| formula | space group | case | functional | remark | result | measured |
|---|---|---|---|---|---|---|
| Zn/Hf co-doped zinc-blende AlN (4.17% Zn and 4.17% Hf, as fractions of cation sites) | - | stress-free, one quasi-random Al44Zn2Hf2N48 cell | DFT-r2SCAN | not checked against measurements | lattice parameter a 4.404 angstrom | - |
| Zn-Si co-doped wurtzite AlN with 4.17% Zn and 4.17% Si on the cation sites | - | stress-free, one quasi-random Al44Zn2Si2N48 cell | DFT (LDA) | not checked against measurements | lattice parameter a 3.085 angstrom; unit-cell edge c 4.952 angstrom | - |
| SrCd2 | Imma | axes a < b < c | DFT-r2SCAN | - | lattice parameter a 5.089 angstrom; cell length b 8.100 angstrom; unit-cell edge length c 8.448 angstrom | a = 5.046, b = 8.008, c = 8.451 Å (diffraction, on the paper's own axes) |
| BaOs2P2 | I4/mmm | - | DFT-r2SCAN | - | lattice parameter a 4.052 angstrom; unit-cell edge length c 12.277 angstrom | - |
| NiAs-type NbS | P63/mmc | - | DFT-PBEsol | the lattice has imaginary phonons at 295 K in one or more functionals | lattice parameter a 3.255 angstrom; unit-cell edge length c 6.598 angstrom | a = 3.32, c = 6.46 Å (NiAs type, 298 K) |
| anatase cell of 8 TiO2 units with 1 Be and 2 Ta occupying Ti positions | - | lowest arrangement found, stress-free, space group P1, the ideal anatase cell's axes a ≤ b | DFT (LDA) | not checked against measurements | lattice parameter a 3.729 angstrom; b-axis length 3.774 angstrom; cell parameter along the c axis 9.624 angstrom; cell volume per formula unit 33.86 Å3; largest departure of a unit-cell angle from 90° 1.0 ° | - |
| (Zn, Ta) co-doped layered hexagonal GaN with 33.3% Zn and 16.7% Ta on the cation sites, layers held flat | - | stress-free, one quasi-random Ga24Zn16Ta8N48 cell | r²SCAN+rVV10 | not checked against measurements | lattice parameter a 3.381 angstrom; unit-cell edge c 4.674 angstrom | - |
| polar orthorhombic (Pca21) Hf0.5Zr0.5O2 with Ge on 3.12% of the cation sites | - | stress-free, one quasi-random Zr16Hf15GeO64 cell | DFT (LDA) | not checked against measurements | lattice parameter a 5.204 angstrom; b-axis lattice constant 4.988 angstrom; unit-cell edge c 5.010 angstrom | - |
| Hf0.5Zr0.5O2:(Y,H) in the polar Pca2₁ phase, 3.12% cation-site Y and 1.56% anion-site H | - | stress-free, one quasi-random Zr16Hf15YO63H cell | DFT (LDA) | not checked against measurements | lattice parameter a 5.200 angstrom; b-axis lattice constant 5.005 angstrom; unit-cell edge c 5.025 angstrom | - |
| scandium-doped wurtzite AlN (33.3% of cation sites) | - | (0001) film at -1% biaxial strain, one quasi-random Al32Sc16N48 cell | r²SCAN+rVV10 | not checked against measurements | lattice parameter a 3.229 angstrom; unit-cell edge c 5.058 angstrom | - |
| layered hexagonal (held flat) Ga0.75Sc0.25N with Al on 8.33% of the cation sites | - | stress-free, one quasi-random Ga32Sc12Al4N48 cell | DFT-PBEsol | - | lattice parameter a 3.415 angstrom; unit-cell edge c 4.532 angstrom | - |
| polar orthorhombic (Pca21) HfO2 with Ca on 6.25% of the cation sites and compensating vacancies on 3.12% of the O sites | - | (001) film at +2% biaxial strain, one quasi-random Hf30Ca2O62 cell | r²SCAN+rVV10 | not checked against measurements | lattice parameter a 5.346 angstrom; b-axis lattice constant 5.123 angstrom; unit-cell edge c 5.026 angstrom | - |
| lanthanum-doped wurtzite Al0.67Sc0.33N (12.5% of cation sites) | - | stress-free, one quasi-random Al26Sc16La6N48 cell | DFT (LDA) | not checked against measurements | lattice parameter a 3.348 angstrom; unit-cell edge c 5.063 angstrom | - |
| cation-deficient wurtzite GaN with 6.25% of cation sites vacant to compensate Zr on 18.8% of cation sites | - | stress-free, one quasi-random Ga36Zr9N48 cell | r²SCAN+rVV10 | not checked against measurements | lattice parameter a 3.271 angstrom; unit-cell edge c 5.176 angstrom | - |
| (Al, Ta) co-doped rutile TiO2 with 1 Al and 1 Ta on Ti sites in 8 formula units | - | lowest arrangement found, (101) film clamped to the lattice of MoO2, space group P1, the ideal rutile cell's axes | DFT-PBEsol | not checked against measurements; for one orientation of the dopants | lattice parameter a 4.633 angstrom; b-axis length 4.846 angstrom; cell parameter along the c axis 2.921 angstrom; cell volume per formula unit 32.76 Å3; largest departure of a unit-cell angle from 90° 2.5 ° | - |
| vacancy-compensated Al-doped Pca2₁ Hf0.5Zr0.5O2, Al on 6.25% of cation sites and vacancies on 1.56% of O sites | - | (001) film at +1% biaxial strain, one quasi-random Hf15Zr15Al2O63 cell | DFT-PBEsol | not checked against measurements | lattice parameter a 5.283 angstrom; b-axis lattice constant 5.065 angstrom; unit-cell edge c 5.016 angstrom | - |
| vacancy-compensated Nd-doped Pca2₁ HfO2, Nd on 12.5% of cation sites and vacancies on 3.12% of O sites | - | stress-free, one quasi-random Hf28Nd4O62 cell | r²SCAN+rVV10 | not checked against measurements; the polar phase is strongly distorted | lattice parameter a 5.228 angstrom; b-axis lattice constant 5.092 angstrom; unit-cell edge c 5.142 angstrom | - |
| cubic zinc-blende GaN with 16.7% of the cations substituted by Y | - | stress-free, one quasi-random Ga40Y8N48 cell | r²SCAN+rVV10 | not checked against measurements | lattice parameter a 4.613 angstrom | - |
| NbPd2 | Immm | axes a < b < c | RPBE | - | lattice parameter a 2.873 angstrom; cell length b 3.971 angstrom; unit-cell edge length c 8.530 angstrom | - |
| vacancy-compensated Ca-doped Pca2₁ HfO2, Ca on 3.12% of cation sites and vacancies on 1.56% of O sites | - | stress-free, one quasi-random Hf31CaO63 cell | DFT-HSE06 | not checked against measurements | lattice parameter a 5.249 angstrom; b-axis lattice constant 5.038 angstrom; unit-cell edge c 5.081 angstrom | - |
| layered hexagonal polymorph of AlN (kept unbuckled) containing 2.08% beryllium in its cation sublattice and 2.08% oxygen in its anion sublattice | - | stress-free, one quasi-random Al47BeN47O cell | DFT (LDA) | not checked against measurements | lattice parameter a 3.272 angstrom; unit-cell edge c 4.096 angstrom | - |
| layered hexagonal polymorph of AlN (kept unbuckled) containing 8.33% beryllium in its cation sublattice and 8.33% oxygen in its anion sublattice | - | stress-free, one quasi-random Al44Be4N44O4 cell | r²SCAN+rVV10 | not checked against measurements | lattice parameter a 3.261 angstrom; unit-cell edge c 4.134 angstrom | - |
| Ca-Sn co-doped wurtzite GaN with 25% Ca and 25% Sn on the cation sites | - | stress-free, one quasi-random Ga24Ca12Sn12N48 cell | DFT-HSE06 | not checked against measurements | lattice parameter a 3.419 angstrom; unit-cell edge c 5.423 angstrom | - |
| Heusler LiIrGa2 | - | - | DFT-PBEsol | - | lattice parameter a 6.0137 angstrom | a = 6.004 Å (diffraction) |
| layered hexagonal (held flat) Al0.75Sc0.25N with Y on 8.33% of the cation sites | - | clamped to the wurtzite phase's (0001) plane at +3% biaxial strain, one quasi-random Al32Sc12Y4N48 cell | DFT-PBEsol | not checked against measurements | lattice parameter a 3.388 angstrom; unit-cell edge c 4.407 angstrom | - |
| perovskite PbTiO3 | - | (001) film at +3% biaxial strain, space group Pmc21, pseudocubic axes a ≤ b | DFT-PBEsol | not checked against measurements; functionals give different space groups | lattice parameter a 4.110 angstrom; b-axis length 4.110 angstrom; cell parameter along the c axis 3.797 angstrom; cell volume per formula unit 64.16 Å3; average bond angle at the anions bridging octahedra 163.6 ° | - |
| γ2′-AuCd | - | - | DFT-r2SCAN | - | lattice parameter a 4.7929 angstrom; cell length b 3.1904 angstrom; unit-cell edge length c 4.9176 angstrom | a = 4.764, b = 3.154, c = 4.864 Å (diffraction, on the paper's own axes) |
| GaN in the NaCl (B1) structure containing 41.7% scandium on the metal sites | - | stress-free, one quasi-random Ga28Sc20N48 cell | DFT (LDA) | - | lattice parameter a 4.299 angstrom | - |
| rock salt Al0.75Sc0.25N with Y on 16.7% of the cation sites | - | stress-free, one quasi-random Al28Sc12Y8N48 cell | DFT (LDA) | not checked against measurements | lattice parameter a 4.302 angstrom | - |
| Gd-substituted Al0.83Sc0.17N in the layered hexagonal phase, kept flat, with Gd at 2.08% cation-site occupancy | - | stress-free, one quasi-random Al39Sc8GdN48 cell | DFT-r2SCAN | not checked against measurements | lattice parameter a 3.381 angstrom; unit-cell edge c 4.246 angstrom | - |
| rutile TiO2–SiO2 with (100) superlattice ordering | - | 2 and 2 cation planes in turn, stress-free, space group Pmn21, the ideal rutile cell's axes | DFT (LDA) | not checked against measurements | lattice parameter a 4.410 angstrom; b-axis length 4.338 angstrom; cell parameter along the c axis 2.789 angstrom; cell volume per formula unit 26.67 Å3 | - |
| anatase cell of 16 TiO2 units with 1 Be and 2 Ta occupying Ti positions | - | lowest arrangement found, stress-free, space group P1, the ideal anatase cell's axes a ≤ b | DFT (LDA) | not checked against measurements | lattice parameter a 3.764 angstrom; b-axis length 3.765 angstrom; cell parameter along the c axis 9.455 angstrom; cell volume per formula unit 33.50 Å3; largest departure of a unit-cell angle from 90° 0.2 ° | - |